{"formula": "MnSn(BO3)2", "sg": "R-3", "xc": "PBE", "net magnetization [Bohr magnetons per atom]": 0.00, "experiment": "saturation moment per atom = 0.502 μB (powder, in a saturating field, 1.8 K, saturation magnetization in fields up to 14 T)"}
{"formula": "zinc-blende manganese arsenide", "xc": "r2SCAN", "net magnetization [Bohr magnetons per atom]": 2.00, "experiment": "MnAs (phase not stated): saturation moment per atom = 1.7 μB (saturation moment at 0 K)"}
{"formula": "strontium bromide iodide (SrIBr)", "sg": "Pnma", "xc": "HSE06+D3", "net magnetization [Bohr magnetons per atom]": 0.00}
{"formula": "Zr2RuPtSb2", "sg": "Pmc2_1", "xc": "r2SCAN", "net magnetization [Bohr magnetons per atom]": 0.00}
{"formula": "RbCuO", "sg": "I4/mmm", "xc": "r2SCAN+rVV10", "net magnetization [Bohr magnetons per atom]": 0.00}
{"formula": "Cr2VMoO8", "sg": "C2", "xc": "r2SCAN+U", "net magnetization [Bohr magnetons per atom]": 0.58}
{"formula": "LaY2GaO6", "sg": "P2_1", "xc": "r2SCAN", "net magnetization [Bohr magnetons per atom]": 0.00}
{"formula": "Fe3CrO6", "sg": "R3", "xc": "PBE+U", "net magnetization [Bohr magnetons per atom]": 0.00}
{"formula": "K2Cu3InS4", "sg": "P4_2/mcm", "xc": "PBE", "net magnetization [Bohr magnetons per atom]": 0.00}
{"formula": "Sc8Ru3Ir2", "sg": "Pm-3m", "xc": "PBE", "net magnetization [Bohr magnetons per atom]": 0.00}
{"formula": "perovskite NaMoO3", "xc": "PBE", "net magnetization [Bohr magnetons per atom]": 0.00}
{"formula": "NiMnSnS4", "sg": "P2/m", "xc": "r2SCAN", "remark": "the magnetic order is undecided", "net magnetization [Bohr magnetons per atom]": 0.43}